Experiment gives CdGa2S4 (I-4) a static permittivity of 9.6 (along c, 300 K). With GGA-PBEsol, we obtain for defect chalcopyrite CdGa<sub>2</sub>S<sub>4</sub> a static k value of 9.4.

With r²SCAN, we obtain for the gallium aluminum phosphide Ga<sub>5</sub>AlP<sub>6</sub> (space group C222) (biaxially strained by +2.4% in the (001) plane) a static k value of 11.4.

With GGA-PBEsol, we obtain for the silver sodium chloride AgNaCl<sub>2</sub> (space group R-3m) a static k value of 8.7.

When unstrained KF (Fm-3m) is measured, the static permittivity is 5.11 (4.2 K). With GGA-PBEsol, we obtain for the potassium fluoride KF (space group Fm-3m) (uniaxial strain ε = -1% along [001]) a static k value of 5.9.

Calculations on portlandite (CaH<sub>2</sub>O<sub>2</sub>) (biaxially strained by -1.5% in the (0001) plane) with PBE+D3(BJ) yield a static k value of 10.6.

Calculations on TiSiC<sub>2</sub> (space group P6<sub>3</sub>mc) (biaxially strained by -0.8% in the (11-20) plane) with GGA-PBE (remark: doubtful) yield a static k value of 19.1.

In experiments on Na2MoO4 (Fd-3m), the static permittivity is 4.1 (α, ceramic, at 13.394 GHz, sintered at 660 °C). Calculations on Na2MoO4 (space group Fd-3m) with GGA-PBEsol yield a static k value of 6.3.

With GGA-PBEsol, we obtain for the indium scandium oxide InScO<sub>3</sub> (space group P3m1) a static k value of 24.3.